Q: What does PET-OMat, harmonic, on a structure that the potential relaxed and DFT didn't give for SiP2O7 in Pa-3 (remark: without LO-TO splitting)?
A: The highest phonon wavenumber at q = 0 (without LO–TO splitting) is 1306 cm^-1.
When it is measured, the highest zone-centre phonon is 1234 cm⁻¹ (cubic, polycrystal, Ag mode, Raman spectroscopy).

Q: What does LDA give for orthorhombic Sb2Se3 in Pnma (remark: without LO-TO splitting)?
A: The highest phonon wavenumber at q = 0 (without LO–TO splitting) is 214 cm^-1.
In the lab, it shows a highest zone-centre phonon of 213.3 cm⁻¹ (orthorhombic Pbnm, single crystal, Raman spectroscopy).

Task: estimate the revPBE+D3 result for skutterudite CoAs₃ (remark: without LO-TO splitting).
Answer: highest phonon wavenumber at q = 0 (without LO–TO splitting) 341 cm^-1

Task: estimate the vdW-DF3-opt2 result for 2H-WSe₂ in No. 194 (remark: without LO-TO splitting).
Answer: highest phonon wavenumber at q = 0 (without LO–TO splitting) 301 cm^-1
As measured, WSe2 (P63/mmc) has a highest zone-centre phonon of 310 cm⁻¹ (resonant Raman scattering).

Task: estimate the r2SCAN result for ceria (CeO₂) in No. 225 (remark: without LO-TO splitting).
Answer: highest phonon wavenumber at q = 0 (without LO–TO splitting) 435 cm^-1
Experiment gives it a highest zone-centre phonon of 464 cm⁻¹ (cubic fluorite, ceramic, 300 K, Raman scattering).

Task: estimate the optB88-vdW result for cubic Cs₂SnI₆ in No. 225 (remark: without LO-TO splitting).
Answer: highest phonon wavenumber at q = 0 (without LO–TO splitting) 149 cm^-1

Q: What does MS2 give for rock-salt RbCl in No. 225 (remark: without LO-TO splitting)?
A: The highest phonon wavenumber at q = 0 (without LO–TO splitting) is 112 cm^-1.
Experiment gives RbCl (Fm-3m) a highest zone-centre phonon of 118 cm⁻¹ (film, far-infrared transmission).

Q: What does optB86b-vdW give for K3YF6 in P21/c (remark: without LO-TO splitting)?
A: The highest phonon wavenumber at q = 0 (without LO–TO splitting) is 454 cm^-1.

Task: estimate the rev-vdW-DF2 result for orthorhombic SbSeI in No. 62 (remark: without LO-TO splitting).
Answer: highest phonon wavenumber at q = 0 (without LO–TO splitting) 202 cm^-1
Experimentally, SbSeI (Pnma) has a highest zone-centre phonon of 206 cm⁻¹ (film, Raman scattering).

Task: estimate the OFR2 result for cubic CaF₂ (remark: without LO-TO splitting).
Answer: highest phonon wavenumber at q = 0 (without LO–TO splitting) 326 cm^-1
Experimentally, it has a highest zone-centre phonon of 320 cm⁻¹ (fluorite, Raman spectroscopy).

Q: What does r²SCAN0 give for xenotime TmPO₄ (remark: without LO-TO splitting)?
A: The highest phonon wavenumber at q = 0 (without LO–TO splitting) is 1110 cm^-1.
As measured, TmPO4 (I41/amd) has a highest zone-centre phonon of 1061 cm⁻¹ (295 K, micro-Raman).

Q: What does B3LYP give for cubic C in No. 227 (remark: without LO-TO splitting)?
A: The highest phonon wavenumber at q = 0 (without LO–TO splitting) is 1339 cm^-1.
Measurements on it find a highest zone-centre phonon of 1332 cm⁻¹ (diamond, single crystal, T2g, Raman).

Task: estimate the PET-OMAD, harmonic, on a structure that the potential relaxed and DFT didn't result for YAG (Y3Al5O12) in Ia-3d (remark: without LO-TO splitting).
Answer: highest phonon wavenumber at q = 0 (without LO–TO splitting) 840 cm^-1
Experiment gives it a highest zone-centre phonon of 857 cm⁻¹ (garnet, powder, 300 K, Raman spectroscopy).

Q: What does BLYP give for spinel LiTi₂O₄ (remark: without LO-TO splitting)?
A: The highest phonon wavenumber at q = 0 (without LO–TO splitting) is 608 cm^-1.
Experiment gives LiTi2O4 (Fd-3m) a highest zone-centre phonon of 625 cm⁻¹ (at 294 K, by Raman scattering, on a single-crystalline film).

Task: estimate the r2SCAN result for calcite-type FeBO₃ (remark: without LO-TO splitting).
Answer: highest phonon wavenumber at q = 0 (without LO–TO splitting) 1216 cm^-1

Q: What does vdW-DF-cx give for CsCl-type TlI (remark: without LO-TO splitting)?
A: The highest phonon wavenumber at q = 0 (without LO–TO splitting) is 38 cm^-1.
As measured, it has a zone-centre TO phonon of 53 cm⁻¹ (CsCl type, infrared absorption).

Q: What does BEEF-vdW give for cubic SrF₂ (remark: without LO-TO splitting)?
A: The highest phonon wavenumber at q = 0 (without LO–TO splitting) is 266 cm^-1.
Experiment gives SrF2 (Fm-3m) a highest zone-centre phonon of 383 cm⁻¹ (fluorite, 300 K).

Q: What does LAK give for magnetite (Fe3O4) in Fd-3m (remark: without LO-TO splitting)?
A: The highest phonon wavenumber at q = 0 (without LO–TO splitting) is 657 cm^-1.
Experimentally, it has a highest zone-centre phonon of 668 cm⁻¹ (inverse spinel, A1g Raman mode, Raman spectroscopy).

Task: estimate the r²SCAN, harmonic result for Li2GeO3 in Cmc21 (remark: without LO-TO splitting).
Answer: highest phonon wavenumber at q = 0 (without LO–TO splitting) 810 cm^-1

Task: estimate the PBEsol result for rock-salt TmTe in No. 225 (4f electrons in the valence) (remark: without LO-TO splitting).
Answer: highest phonon wavenumber at q = 0 (without LO–TO splitting) 133 cm^-1
Measurements on it find a zone-centre TO phonon of 115 cm⁻¹ (IR reflectivity).

Task: estimate the optB86b-vdW result for rock-salt RbF in Fm-3m (remark: without LO-TO splitting).
Answer: highest phonon wavenumber at q = 0 (without LO–TO splitting) 159 cm^-1
Experimentally, it has a highest zone-centre phonon of 156 cm⁻¹ (far-infrared reflection).

Q: What does r²SCAN+D4 give for AlB2-type MgB₂ (remark: without LO-TO splitting)?
A: The highest phonon wavenumber at q = 0 (without LO–TO splitting) is 714 cm^-1.

Task: estimate the vdW-DF3-opt2 result for gamma-CuI in No. 216 (remark: without LO-TO splitting).
Answer: highest phonon wavenumber at q = 0 (without LO–TO splitting) 133 cm^-1
In experiments on CuI (F-43m), the highest zone-centre phonon is 133 cm⁻¹ (single crystal, 80 K, Raman).

Q: What does RPBE give for alpha-GaN (remark: without LO-TO splitting)?
A: The highest phonon wavenumber at q = 0 (without LO–TO splitting) is 642 cm^-1.
In experiments on it, the highest zone-centre phonon is 692 cm⁻¹ (300 K, inelastic x-ray scattering).

Task: estimate the r²SCAN0 result for powellite (CaMoO₄) (remark: without LO-TO splitting).
Answer: highest phonon wavenumber at q = 0 (without LO–TO splitting) 945 cm^-1
In experiments on it, the highest zone-centre phonon is 879 cm⁻¹ (spontaneous Raman).

Q: What does BLYP give for hexagonal BaMnO₃ in No. 186 (remark: without LO-TO splitting)?
A: The highest phonon wavenumber at q = 0 (without LO–TO splitting) is 632 cm^-1.
In the lab, BaMnO3 (P63mc) shows a highest zone-centre phonon of 660 cm⁻¹ (single crystal, 295 K, Raman).

Task: estimate the LDA result for AlN in F-43m (remark: without LO-TO splitting).
Answer: highest phonon wavenumber at q = 0 (without LO–TO splitting) 664 cm^-1
When AlN (F-43m) is measured, the highest zone-centre phonon is 646 cm⁻¹ (film, infrared spectroscopic ellipsometry).

Q: What does AM05 give for spinel CdCr₂O₄ (remark: without LO-TO splitting)?
A: The highest phonon wavenumber at q = 0 (without LO–TO splitting) is 656 cm^-1.
Experiment gives it a highest zone-centre phonon of 647 cm⁻¹ (cubic spinel, single crystal, 290 K, Raman scattering).

Q: What does LDA give for corundum-type Mg₄Ta₂O₉ (remark: without LO-TO splitting)?
A: The highest phonon wavenumber at q = 0 (without LO–TO splitting) is 819 cm^-1.
When it is measured, the highest zone-centre phonon is 823 cm⁻¹ (powder, 84 K, Raman scattering).

Q: What does rev-vdW-DF2 give for zinc-blende InP (remark: without LO-TO splitting)?
A: The highest phonon wavenumber at q = 0 (without LO–TO splitting) is 290 cm^-1.
Experimentally, it has a highest zone-centre phonon of 306.9 cm⁻¹ (zinc blende (B3), confocal micro-Raman).

Task: estimate the optB86b-vdW result for cubic EuF₂ (remark: without LO-TO splitting).
Answer: highest phonon wavenumber at q = 0 (without LO–TO splitting) 281 cm^-1

Task: estimate the r²SCAN+D3 result for zinc-blende InSb in No. 216 (remark: without LO-TO splitting).
Answer: highest phonon wavenumber at q = 0 (without LO–TO splitting) 178 cm^-1
Measurements on it find a highest zone-centre phonon of 180 cm⁻¹ (zinc blende, Raman spectroscopy).